Q: What does HSE06 give for rhombohedral silicon monophosphide (SiP) (space group R-3m)?
A: The calculated VBM–CBM gap is 1.10 eV.
Experiment gives SiP (Cmc21) a band gap of 1.71 eV.

Q: What does HSE06 give for orthorhombic SrHo2CuO5 (space group Pnma) (remark: 4f levels left out)?
A: The calculated VBM–CBM gap is 3.85 eV.

Q: What does r2SCAN give for monoclinic Sr2Fe2Ge2N (space group C2/m)?
A: The calculated VBM–CBM gap is 0.00 eV.

Task: estimate the HSE06 result for La2PdPt3P4 (space group P-4m2).
Answer: calculated VBM–CBM gap 0.00 eV